Simulation summary

According to rev-vdW-DF2, cubic Co2 Mo1 (space group Fd-3m) (+1.2% (001) biaxial strain) has a net spin moment of 0.4 μB per atom.
According to GFN1-xTB (tight binding), hexagonal GaN (-1.5% (11-20) biaxial strain) has a strain energy of 3.739 meV atom⁻¹ and a mean in-plane stress σ∥ (positive = tensile) of -3.121 GPa.
According to PBEsol, trigonal ordered Mg0.25Cd0.5Zn0.25Se (space group P3m1) has an atomic volume of 26 Å³ per atom.
According to PBE, RuNiCu (space group Fmm2) has a maximum first-shell Ru–neighbour separation r_max of 3.117 Å.
According to MACE-MPA-0 (machine-learned potential), tetragonal Al4 Ru3 Ti7 (space group P4mm) has a compression modulus of 131 GPa.
According to PBEsol, Ga2GeSiO7 (space group Cm) (on the lattice of In2GeSiO7) has an average nearest-neighbor distance ⟨dNN⟩ of 1.775 Å and a ⟨d⟩ from the Ga site to its 6 NNs of 2.144 Å.
At the LAK level, CoPtCu (space group P3m1) (+1.6% biaxial strain in the (0001) plane, other dimensions held) shows an electronic DOS in a window of about ±0.2 eV centered on the Fermi energy of 0.661 states/eV per atom, an average Fermi velocity of 4.589 10⁵ m/s, a spin polarization ratio near the Fermi energy of -52.33 % and a highest spin magnetic moment among all atomic sites of 2.181 Bohr magnetons.
At the PBEsol level, monoclinic Ag2 La2 Sn1 Zn1 (space group Pc) shows an atomic volume of 24 Å³ per atom.
According to HSE06, tetragonal O9 Pb3 Ti2 Zr1 (space group P4mm) has a calculated band gap of 3.1 eV.
According to PBE, Cr2CO (space group P-6m2) (remark: doubtful) has an electronic DOS in a window of about ±0.2 eV centered on the Fermi energy of 0.789 states/eV per atom and an average Fermi velocity of 3.453 10⁵ m/s.
At the MACE-MPA-0 (machine-learned potential) level, monoclinic As1 O1 Ta1 (space group P2_1/c) shows a lowest zone-centre optic mode frequency (negative when imaginary) of 14.89 cm^-1.
At the rSCAN level, cubic Cl3 Cs1 Tl1 (space group Fm-3m) shows a harmonic average of the effective mass of holes over crystal directions of 0.616 m0.
According to PBEsol, monoclinic Ge1 N4 Si2 (space group Cc) (-0.75% (001) biaxial strain) has a maximum first-shell Ge–neighbour separation r_max of 1.839 Å and a strain perpendicular to the (001) plane of 0.460 %.
At the WC level, SnP (space group I4mm) (-3% biaxial strain in the (001) plane, other dimensions held) shows an electronic DOS in a window of about ±0.2 eV centered on the Fermi energy of 0.225 states/eV per atom, an average Fermi velocity of 14.39 10⁵ m/s, a strain energy of 31.31 meV atom⁻¹ and a mean in-plane stress σ∥ (positive = tensile) of -8.256 GPa.
At the PBE level, orthorhombic Mo1 Nb1 (space group Cmmm) shows an atomic volume of 17 Å³ per atom.
At the r2SCAN level, a two-dimensional structure of O4 Pb1 Sn3 shows a calculated band gap of 3.2 eV.
At the PBE level, rock-salt SnSe (space group Fm-3m) shows a longitudinal wave speed cL in a polycrystal of 3.943 km s⁻¹, a polycrystalline transverse sound velocity of 2.311 km s⁻¹ and a Debye temperature ΘD from the average sound velocity of 250.6 K. In experiments on SnSe (Pnma), the transverse speed of sound is 1250 m/s (ultrasonic pulse echo). In experiments on SnSe (orthorhombic distorted rock salt, Pnma), the Debye temperature is 188 K (300 K). In experiments on SnSe (α, Pnma), the longitudinal speed of sound is 2717 m/s, or 2.717 km/s.
At the GFN1-xTB (tight binding) level, rhombohedral ordered Ge0.2Si0.8C (space group R3m) shows an electron band mass of 0.43 m0.
At the LDA level, hexagonal C2 N3 Nb4 V1 (space group P-6m2) (uniaxial strain ∥ [11-20]: -2.25%) shows a calculated band gap of 0.0 eV.
At the PBE level, trigonal Cu1 Ga1 S2 (space group P3m1) (-3% (0001) biaxial strain) (remark: doubtful) shows a strain energy of 15.97 meV atom⁻¹.
At the PW91 level, tetragonal Co3 Ir3 Mo1 Ti1 (space group P-4m2) (+2% (001) biaxial strain) shows an electronic DOS in a window of about ±0.2 eV centered on the Fermi energy of 0.717 states/eV per atom.
At the rSCAN level, Rb2CuSbCl6 (space group Fm-3m) shows an electron band mass of 0.37 m0.
According to EAM (force field), WMo (space group Cmmm) has a polycrystalline shear modulus in the Voigt-Reuss-Hill approximation of 140.0 GPa, a Young's modulus (Voigt–Reuss–Hill average) of 362.2 GPa, a total energy with respect to the Cmme structure of 4.60 meV atom⁻¹, a Poisson's ratio (Voigt–Reuss–Hill average) of 0.293, a longitudinal wave speed cL in a polycrystal of 5.715 km s⁻¹ and a polycrystalline transverse sound velocity of 3.091 km s⁻¹.
According to r2SCAN, monoclinic ordered Mg0.5Zn0.5Te (space group Cm) has a heat of formation of -0.8 eV per atom.
According to LDA, TiWZn6 (space group P4/mmm) (+3% biaxial strain in the (001) plane) has an atomic volume of 14 Å³ per atom.
According to rev-vdW-DF2, TiMo3Te8 (space group P-6m2) has an electronic DOS in a window of about ±0.4 eV centered on the Fermi energy of 0.295 states/eV per atom.
According to PBE+D3(BJ), rhombohedral Bi1 Sb1 Se2 Te1 (space group R3m) (uniaxial strain ∥ [1-100]: -2%) has an atomic volume of 29 Å³ per atom.
At the optB88-vdW level, Cu2O (space group Pn-3m) (+1.2% biaxial strain in the (111) plane) shows a lowest zone-centre optic mode frequency (negative when imaginary) of 52.06 cm^-1.
At the HSE06@PBE level, RbYS2 (space group R-3m) (-1% biaxial strain in the (11-20) plane) shows a calculated band gap of 3.4 eV. When RbYS2 (R-3m) is measured, the band gap is 4.04 eV (doped, band edge in photoluminescence excitation).
At the PBE level, orthorhombic ordered Sn0.5Ge0.5Se2 (space group Cmmm) shows a lowest zone-centre optic mode frequency (negative when imaginary) of -87.71 cm^-1.
According to PBE, tetragonal Hf1 O6 Pb1 Sr2 (space group P4/mmm) has a heat of formation of -2.5 eV per atom.
According to r2SCAN, Hf2Ag (space group I4/mmm) (at 1.5 GPa) has an electronic DOS in a window of about ±0.2 eV centered on the Fermi energy of 0.356 states/eV per atom and an average Fermi velocity of 5.097 10⁵ m/s.